Simulation summary

Mg$_{4}$CuGaO$_{6}$ (space group P2/m, monoclinic)
functional: LDA
mean atomic volume: 9.3 Å³ per atom

MgSnZn$_{2}$O$_{4}$ (space group C2/m, monoclinic)
functional: PBE
mean atomic volume: 12.2 Å³ per atom

CaSnO$_{2}$S (space group P4/mmm, tetragonal), 3 GPa
functional: PBE
mean atomic volume: 16.9 Å³ per atom

Ti$_{3}$Nb$_{2}$C$_{2}$N$_{3}$ (space group Imm2, orthorhombic), (001) in-plane biaxial strain of -2.25%
functional: MACE-MPA-0 (machine-learned potential)
mean atomic volume: 10.0 Å³ per atom

NdCrSO$_{6}$ (space group P$\bar{3}$1c, trigonal)
functional: PBE+U
mean atomic volume: 11.7 Å³ per atom

SnGeSi$_{12}$ (space group R3m, rhombohedral), (0001) in-plane biaxial strain of -1.5%
functional: PET-MAD-S 1.6 (machine-learned potential)
mean atomic volume: 20.8 Å³ per atom

IrHf$_{2}$TaO$_{8}$ (space group Cmm2, orthorhombic)
functional: r2SCAN
mean atomic volume: 11.9 Å³ per atom

wurtzite CdTe, (11$\bar{2}$0) in-plane biaxial strain of -1%
functional: PBEsol
mean atomic volume: 33.9 Å³ per atom
experimental value: unstrained CdTe (F-43m): volume 34.01 Å³/atom (diffraction)

Sr$_{2}$BiTaO$_{6}$ (space group I4/m, tetragonal)
functional: LDA
mean atomic volume: 14.2 Å³ per atom

YLuO$_{3}$ (space group P3m1, trigonal), (0001) in-plane biaxial strain of +3%
functional: LAK
mean atomic volume: 13.9 Å³ per atom

CoGe$_{2}$ (space group Cmce, orthorhombic), (001) in-plane biaxial strain of +0.5%
functional: PBEsol
mean atomic volume: 14.1 Å³ per atom

SnSSe (space group C2/m), +1% uniaxial strain along [010]
functional: PBE+D3(BJ)
mean atomic volume: 24.2 Å³ per atom

ordered GaP$_{0.5}$As$_{0.5}$ (space group Pm, monoclinic), (010) in-plane biaxial strain of +2.4%
functional: SevenNet-l3i5 (machine-learned potential)
mean atomic volume: 22.9 Å³ per atom

Ba$_{2}$SI$_{2}$ (space group Ibam, orthorhombic), -3% uniaxial strain parallel to [010]
functional: PBE
mean atomic volume: 46.0 Å³ per atom

rock-salt InP (space group Fm$\bar{3}$m, cubic)
functional: LDA
mean atomic volume: 20.0 Å³ per atom
experimental value: InP (F-43m): volume 25.27 Å³/atom (diffraction)

Nb4VSe8 (space group P63/mmc)
functional: PBEsol
mean atomic volume: 19.7 Å³ per atom